DFT results

1. monoclinic Sn2GeSiO8 (Pm), +1% biaxial strain in the (001) plane: GGA-PBE volume 10.8 Å³/atom
2. monoclinic magnesium zinc oxide MgZn4O5 (Cm), -0.5% biaxial strain in the (100) plane: r²SCAN volume 11.8 Å³/atom
3. orthorhombic SnSi3CGe3 (Pmm2), -1.2% biaxial strain in the (001) plane: GFN1-xTB (tight binding) volume 19.8 Å³/atom
4. PtFeNi2 (R3m): GGA-PBE volume 12.6 Å³/atom
5. alpha-germanium selenide, +2% biaxial strain in the (100) plane: DFT-LDA volume 22.3 Å³/atom; vs expt.: unstrained GeSe (Pnma): volume = 22.91 Å³/atom (diffraction)
6. Ba2HfTaO6 (P4/mmm): MACE-MPA-0 (machine-learned potential) volume 14.5 Å³/atom
7. tetragonal neodymium nickel silicide NdNi2Si2 (I4/mmm): GGA-PBEsol volume 15.1 Å³/atom; vs expt.: volume = 15.53 Å³/atom (diffraction)
8. β-SbO2 (C2/c), +3% uniaxial strain along [100]: PBE+D4 volume 13.5 Å³/atom; vs expt.: unstrained SbO2 (C2/c): volume = 12.66 Å³/atom (diffraction)
9. orthorhombic cesium yttrium cadmium selenide CsYCdSe3 (Cmcm), +2% biaxial strain in the (010) plane: PET-OMAD-S (machine-learned potential) volume 31.3 Å³/atom; vs expt.: unstrained CsYCdSe3 (Cmcm): volume = 30.91 Å³/atom (153 K, diffraction)
10. monoclinic W4Se5S3 (Cm), -3.6% biaxial strain in the (100) plane: GFN1-xTB (tight binding) volume 17.0 Å³/atom
11. rhombohedral Pb2SSe (R-3m), +2% biaxial strain in the (11-20) plane: GGA-PBE volume 29.3 Å³/atom
12. monoclinic hafnium zirconium silicide Hf3Zr5Si8 (Pm): PET-MAD-S 1.6 (machine-learned potential) volume 17.4 Å³/atom
13. monoclinic H2InFeO4 (Pm): DFT-LDA volume 9.5 Å³/atom
14. PbH2 (Fm-3m): GGA-PBE volume 15.0 Å³/atom
15. monoclinic zinc gallium aluminum oxide Zn2GaAl3O8 (Cm), -0.75% biaxial strain in the (001) plane: MACE-MPA-0+D3(BJ) (machine-learned potential) volume 10.1 Å³/atom
16. Ga2PSb (P-4m2), +1% biaxial strain in the (001) plane: PET-MAD-S 1.6 (machine-learned potential) volume 24.6 Å³/atom